cubic Hf4Co7Ge6 (No. 229), at p = 7.5 GPa / PET-OMAD-S (machine-learned potential) / volume per atom: 13 Å³ per atom
wurtzite gallium arsenide (No. 186) / DFT (r2SCAN) / calculated energy gap: 1.0 eV [lab value: GaAs (phase not stated): band gap 1.42 eV (approximate, undoped)]
trigonal YScInN3 (No. 156), strained +1.5% in shear between [11-20] and [1-100] / PET-OMat-S (machine-learned potential) / energy relative to the unstrained structure: 1.011 meV/atom / τ_shear: 1.636 GPa
hexagonal WS2 (tungsten disulfide) (No. 194), biaxially strained by -2.4% in the (0001) plane / optB86b-vdW / lowest optical phonon frequency at Γ (imaginary shown as negative): 26.16 1/cm
orthorhombic HfTa2NbC4 (No. 25) / PET-OMAD-S (machine-learned potential) (remark: without LO-TO splitting) / maximum zone-center phonon frequency (no LO-TO splitting): 672 1/cm
4H-silver, biaxially strained by -1.2% in the (0001) plane / PET-OMat-S (machine-learned potential) / energy relative to the unstrained structure: 2.594 meV/atom / direction-averaged in-plane stress σ_ip (positive for tension): -1.921 GPa
monoclinic HfO2 (hafnia) (No. 12) / DFT (PBEsol) / volume per atom: 14 Å³ per atom [lab value: HfO2 (P21/c): volume 11.53 Å³/atom (diffraction)]
rhombohedral LaY3O6 (No. 155), R3 ordering, 38% unlike pairs / MACE-MPA-0 (machine-learned potential) / formation energy per atom: -3.6 eV atom⁻¹
monoclinic ordered Sc0.75In0.25N (No. 12), under biaxial strain of +2.25% in the (001) plane, other dimensions fixed / DFT (PBE) / average nearest-neighbor distance ⟨d_NN⟩: 2.262 angstrom / shortest center-to-vertex distance in the N coordination polyhedron: 2.230 angstrom / longest center-to-vertex distance in the N coordination polyhedron: 2.391 angstrom
rhombohedral PdCo3 (No. 166), biaxially strained by -0.75% in the (0001) plane / rSCAN / net magnetization: 1.5 μB/atom
Rb2O6IBr (Cm), on the lattice of Cs2O6IBr / DFT (PBE) / calculated energy gap: 3.2 eV
tetragonal Hf4NbN5 (No. 139), biaxially strained by +1.2% in the (100) plane / DFT (PBE) / volume per atom: 12 Å³ per atom
AuSbAsCl (P3m1), at 2 GPa / PET-MAD-S 1.6 (machine-learned potential) / volume per atom: 23 Å³ per atom
TaMoSe4, sheet, +3% uniaxial strain in its plane, at right angles to a shortest lattice vector / DFT (PBE) / lattice parameter a: 3.383 angstrom / lattice constant b: 6.085 angstrom / average nearest-neighbor distance ⟨d_NN⟩: 2.576 angstrom / z_max − z_min of the atomic positions: 3.327 angstrom / shortest center-to-vertex distance in the Se coordination polyhedron: 2.562 angstrom / longest center-to-vertex distance in the Se coordination polyhedron: 2.625 angstrom
hexagonal ordered Hg0.5Zn0.5Se (No. 186) / DFT (LDA) / bulk modulus B_0: 62 GPa
monoclinic CoAsP (No. 4), biaxially strained by -1.2% in the (001) plane / DFT (PBE) / lattice parameter a: 5.682 angstrom / lattice constant b: 5.667 angstrom / length of lattice vector c: 5.825 angstrom / theoretical density: 6.418 g/cc / average nearest-neighbor distance ⟨d_NN⟩: 2.258 angstrom / shortest center-to-vertex distance in the P coordination polyhedron: 2.229 angstrom
tetragonal Sc2TaVO8 (No. 82), biaxially strained by -3% in the (001) plane / r²SCAN+D3(BJ) / energy relative to the unstrained structure: 27.33 meV/atom / direction-averaged in-plane stress σ_ip (positive for tension): -14.33 GPa
monoclinic ordered Ge0.5Si0.5O2 (No. 12) / MACE-MPA-0 (machine-learned potential) / volume per atom: 9 Å³ per atom
hexagonal NbWS2Se2 (No. 187), at p = 1 GPa / rVV10 / density of states within about 0.2 eV of the Fermi energy: 0.492 states/eV per atom
tetragonal Gd2O2Se (gadolinium oxyselenide) (No. 139), in the unit cell of Gd2O2Te / DFT (PBEsol) / average nearest-neighbor distance ⟨d_NN⟩: 2.498 angstrom / ⟨d⟩ from the Se site to its 22 NNs: 3.674 angstrom
orthorhombic SbB3N4 (No. 25) / PBE+D3(BJ) / volume per atom: 13 Å³ per atom
GeSi3O8 (C2), -1.5% uniaxial strain along [010] / DFT (PBEsol) / calculated energy gap: 4.8 eV
monoclinic ordered Rb0.4K0.6Cl (No. 12) / WC (remark: doubtful) / m_h* (harmonic average over directions): 1.311 mₑ
hexagonal Ni2Ga2O5 (No. 194) / DFT (r2SCAN) / calculated k-mesh bandgap (can be wider than the actual bandgap, values under 0.1 eV given as 0): 0.00 eV
tetragonal Fe2CoNi (No. 123), biaxially strained by +0.5% in the (001) plane / MEAM (force field) / energy relative to the unstrained structure: 0.377 meV/atom / direction-averaged in-plane stress σ_ip (positive for tension): 1.068 GPa
ScAlN2 (P3m1), at 3 GPa / DFT (PBE) / lattice parameter a: 3.324 angstrom / length of lattice vector c: 5.163 angstrom / theoretical density: 3.360 g/cc / average nearest-neighbor distance ⟨d_NN⟩: 1.942 angstrom / shortest center-to-vertex distance in the N coordination polyhedron: 1.882 angstrom / longest center-to-vertex distance in the N coordination polyhedron: 2.153 angstrom
C54-titanium disilicide / DFT (PBEsol) / N(E_F): 0.385 states/eV per atom
orthorhombic ordered CdS0.75Se0.25 (No. 25) / MACE-MPA-0 (machine-learned potential) / volume per atom: 27 Å³ per atom
trigonal LaYO3 (lanthanum yttrium oxide) (No. 164), biaxially strained by +3% in the (0001) plane / PBE0@PBE / calculated minimum direct band gap: 6.337 eV
cinnabar-type HgSe (P3221), +2.25% biaxial strain in the (0001) plane / DFT (LDA) / lowest optical phonon frequency at Γ (imaginary shown as negative): 27.25 1/cm
tetragonal Mg3F2Br4 (No. 139), under biaxial strain of +2.4% in the (001) plane, other dimensions fixed / DFT (PBEsol) / m_h* (harmonic average over directions): 1.389 mₑ / energy relative to the unstrained structure: 5.081 meV/atom / direction-averaged in-plane stress σ_ip (positive for tension): 1.347 GPa
monoclinic GaAl5P6 (No. 8), -2.4% uniaxial deformation along [010] / GFN1-xTB (tight binding) / volume per atom: 21 Å³ per atom